Computed values

compound; symmetry; case; method; remark; result; observed
rutile TiO2; P42/mnm; -1.2% biaxial strain in the (100) plane; GFN1-xTB (tight binding); -; atomic volume 9.2 A^3/atom; unstrained TiO2 (P42/mnm): volume = 10.41 Å³/atom (diffraction)
BPS4; I222; under biaxial strain of +1.2% in the (001) plane; r2SCAN+D3(BJ); -; calculated minimum direct band gap 2.494 eV; unstrained BPS4 (alloy, Ibam): band gap = 3.3 eV (UV-vis-NIR spectroscopy)
MgLiSn; F-43m; -; DFT (PBE); -; "density of electronic states g(E) within roughly 0.2 eV on either side of the Fermi level 0.424 states/eV per atom; mean carrier speed at the Fermi energy 8.418 10⁵ m/s"; -
HfPdTi; Pnma; 10 GPa; DFT (PBE); -; atomic volume 17.3 A^3/atom; -
rutile SnO2; P4_2/mnm; +2% biaxial strain in (110), no Poisson relaxation; SevenNet-0 (machine-learned potential); without LO-TO splitting; maximum zone-center phonon frequency (no LO-TO splitting) 655 1/cm; unstrained SnO2 (rutile, P42/mnm): highest zone-centre phonon = 782 cm⁻¹ (single crystal, B2g, Raman active)
AgAuBi2; Immm; -; MACE-MPA-0 (machine-learned potential); -; atomic volume 26.4 A^3/atom; -
W3MoSi8; P2/m; under biaxial strain of -3.6% in the (010) plane; DFT (PBEsol); -; atomic volume 12.6 A^3/atom; -
RbCa4AsO3; P-6m2; -; DFT (PBE); -; electron effective mass 0.37 mₑ; -